compound  symmetry  system  functional  remark  volume [Å³/atom]  measured
rhombohedral C3 Nb4  R-3m  -  DFT (r2SCAN)  -  12  -
wolframite-type MnWO₄  -  -  PET-OMat-S (machine-learned potential)  not the ground state  12  volume = 11.58 Å³/atom (diffraction)
trigonal Al2 Cu2 Hf1 Ni2 Zr1  P3m1  superlattice with 1/1 periodicity  DFT (r2SCAN)  -  15  -
triclinic Al1 Ga1 Ge4 Ni4 Si2  P1  superlattice with 1/1 periodicity  DFT (r2SCAN)  -  14  -
Ta4WRu3  P4/mmm  -  DFT (r2SCAN)  -  16  -
monoclinic Hf4 Mo1  C2/m  -  DFT (r2SCAN)  -  21  -
hexagonal Au1 In2  P6₃/mmc  -  DFT (r2SCAN)  -  23  Au1 In2 (Fm-3m): volume = 22.91 Å³/atom (diffraction)
hexagonal Nb1 Se4 W1  P-6m2  -  r2SCAN+D3(BJ)  -  21  -
trigonal Ir2 Pb3  P-3m1  -  DFT (PBEsol)  -  22  -
monoclinic Al1 In1 K2 Sb2  Cm  superlattice with 3/3 periodicity  DFT (r2SCAN)  -  35  -
wurtzite-derived Zn₂PN₃  -  -  hybrid DFT (HSE06)  -  10  -
trigonal As1 P1 Ru3  P3m1  superlattice with 1/1 periodicity  DFT (LDA)  -  14  -
orthorhombic Al1 B2 Cu2  Cmmm  -  DFT (PBEsol)  -  10  -
hexagonal In1 K2 O4 Sc1  P-6m2  superlattice with 2/2 periodicity  DFT (PBEsol)  -  14  -
hexagonal Cu3 Mo2 Ni3  P-6m2  -  MACE-MPA-0 (machine-learned potential)  -  13  -
rhombohedral Ba1 Ga1 Nb1 O6 Sr1  R-3m  superlattice with 2/2 periodicity  N12  -  12  -